Hf4CN (I41md), (110) surface by r²SCAN => E_vac − E_F 4.42 eV
BaCuBi (P63/mmc) by r2SCAN+rVV10, with independent particles => film k at 365 nm 2.12, optical constant n of the film at a wavelength of 365 nm 2.67
Ga2Te2Se (Cc) by r2SCAN+rVV10 => LTC in the direction of easiest heat flow at 300 K from the phonon Boltzmann equation at the r2SCAN level 4.85 W/mK
Sc3Tc (P63/mmc), (10-11) surface by r2SCAN+rVV10 (remark: perhaps lowered by a distortion) => surface energy 1.38 J/m²
BaCu2O2 (I41/amd) by phonons at Γ and the response to a field (r2SCAN+U) => ε_static as supplied to AMSET 13.8, effective polar phonon frequency in energy units 25 meV
cubic Na3SbSe4 (I-43m), (100) surface by r²SCAN => surface energy 0.24 J/m²
spiroffite (Mn2Te3O8) by r2SCAN+U (remark: without LO-TO splitting) => highest optical phonon frequency at Γ 755 cm-1
V3GeC2(0001) surface (P63/mmc) by r²SCAN => E_vac − E_F 5.02 eV
Zr3RhN (Cmcm) by r²SCAN => formation energy -1.20 eV/atom
Y4SbSe3 (I4/mmm) by r2SCAN, for the best-conducting or the mean polarisation => lowest plasmon energy (best-conducting or mean polarization) 2.00 eV
SbSe2 (C2/m) by AMSET without the carriers' screening of phonons (r2SCAN's bands fitted to HSE06's, with spin-orbit coupling) => AMSET hole drift mobility at T = 600 K 32 cm²/(V s), (S²σ)_max for hole doping (AMSET, T = 600 K) 11.9 μW/(cm K²), AMSET thermopower at 600 K for 10¹⁹ cm⁻³ hole doping 348 μV K⁻¹, dimensionless figure of merit at 600 K, optimized over hole concentration, for an assumed phonon thermal conductivity 0.52, μ_h (AMSET, 600 K, second-best axis) 36 cm²/(V s), polar optical phonon scattering rate of holes in the pure crystal at 600 K 153.9 per ps
Fe10Al6B(21-30) surface (P-31m) by r²SCAN => E_vac − E_F 4.39 eV
Lu3CuGeSe7 (P63) by Boltzmann equation in r2SCAN+rVV10 => off-diagonal fraction κ_OD/κ_L at 300 K (BTE, r2SCAN) 19.39 %, highest-to-lowest directional ratio of lattice thermal conductivity κ_l at 300 K obtained by solving the BTE with r2SCAN force constants 1.17, lattice contribution to the thermal conductivity along the least conducting axis at 300 K, calculated by solving the BTE with the r²SCAN functional 0.86 W/mK, mean relative phonon linewidth at 300 K (BTE, r2SCAN) 2.91 %, average κ_L at 300 K (BTE, r2SCAN) 0.91 W/mK
BeCdGe2P4(100) surface (I-4) by r²SCAN => surface energy 0.74 J/m²
MnInAlS4 (I-4) by r2SCAN+rVV10 with independent particles and HSE06's gap => reciprocal dispersive power 16.5, high-frequency dielectric constant ε_∞ in the independent-particle approximation 5.15, optical absorption coefficient α at 589 nm 0.00 per μm
ZnTe (zinc telluride) (F-43m), (110) slab by r²SCAN => ionization potential 5.40 eV; vs experiment: ionisation energy 5.76 eV ((110) face)
defect chalcopyrite ZnGa2S4 (I-4) by HSE => total magnetic moment per atom 0.00 μ_B/atom
Fe13Ir3(112) surface (P4/mmm) by r²SCAN => surface energy 2.68 J/m²
LuGaO3 (P63cm) by PBE0 => volume 11.9 Å^3/atom
FeAl3Si2 (I4cm), (110) surface, no spin by r²SCAN => surface energy 1.29 J/m²
Sc2IrO6 (P42/mnm) by r²SCAN => volumetric mass density 5.98 g/cm3, formation energy with respect to competing phases 47 meV per atom, cohesive energy per atom 6.00 eV/atom
Cu2Mg(PO4)2 (P21/c) by r2SCAN+U => maximum atomic magnetic moment μ_max 0.73 μB, saturation magnetization 0.00 T, lowest energy among non-FM spin configurations, referenced to FM -3 meV per magnetic atom
Pr4SiSe3 (I4/mmm) by r²SCAN => volume 27.8 Å^3/atom
TbCdGa (P-62m) by r²SCAN => volumetric mass density 8.57 g/cm3, formation energy with respect to competing phases -33 meV per atom, Fermi-level density of states 0.12 per eV per atom
Ti4GeN3 (P63/mmc) by r²SCAN => volumetric mass density 5.73 g/cm3, formation energy with respect to competing phases 10 meV per atom, cohesive energy per atom 6.24 eV/atom, Fermi-level density of states 0.45 per eV per atom
KInTe2 (I4/mcm) by HSE => κ_ph(300 K) along a from HSE06 Boltzmann transport calculations 0.56 W/mK, bb component of the lattice thermal conductivity tensor at 300 K (BTE with HSE06 force constants) 0.56 W/mK, component of the lattice thermal conductivity tensor along c at 300 K (DFT-HSE06, BTE) 2.28 W/mK, phonon mean free path at 50% cumulative lattice thermal conductivity at 300 K (BTE, HSE06) 11.9 nm, mean phonon thermal conductivity κ_ph at 300 K for isotopically pure material (Boltzmann transport, HSE06) 1.14 W/mK, proportion of heat-carrying phonon scattering due to 4-phonon interactions at 300 K (Peierls-Boltzmann equation, HSE06 hybrid functional) 19.1 %
BaSn2O5 (Pbam) by r²SCAN => incompressibility 120 GPa
Bi2Ge2S5 (P-3m1) by optB86b-vdW => volume 23.3 Å^3/atom
CaAg2Ge2(101) surface (I4/mmm) by GGA-PBEsol => E_vac − E_F 3.10 eV
AgIn3P2Te2 (P-4m2), temperature: 300, mass of: Te, mass: 32.1 by Boltzmann equation in r2SCAN, with Te's mass set to 32.1 => off-diagonal share of the phonon thermal conductivity at 300 K from r2SCAN Boltzmann transport with one atomic species assigned a different mass 2.32 %, four-phonon contribution to the total scattering rate of heat-carrying phonons at 300 K with one element's mass modified (BTE, r2SCAN) 28.7 %, phonon mean free path at 50% cumulative lattice thermal conductivity at 300 K (BTE, r2SCAN, one element's mass changed) 28.7 nm, lattice thermal conductivity along the a axis at 300 K from the Boltzmann transport equation in r2SCAN with the atomic mass of one element changed 4.45 W/mK, phonon thermal conductivity along the b axis at T = 300 K from r²SCAN Boltzmann transport calculations with the mass of one atomic species modified 4.45 W/mK, κ_L along c at 300 K (r2SCAN BTE, mass of one atomic species changed) 2.11 W/mK
Bi3AsTe6 (R3m) by HSE => formation energy -0.17 eV/atom
GeS2 (Fdd2) by r²SCAN => volumetric mass density 2.82 g/cm3, formation energy with respect to competing phases -119 meV per atom, cohesive energy per atom 3.66 eV/atom; vs experiment: density 2.94 g/cm³ (orthorhombic, 287 K); GeS2 (phase not stated): cohesive energy 3.63 eV per atom (heats of formation)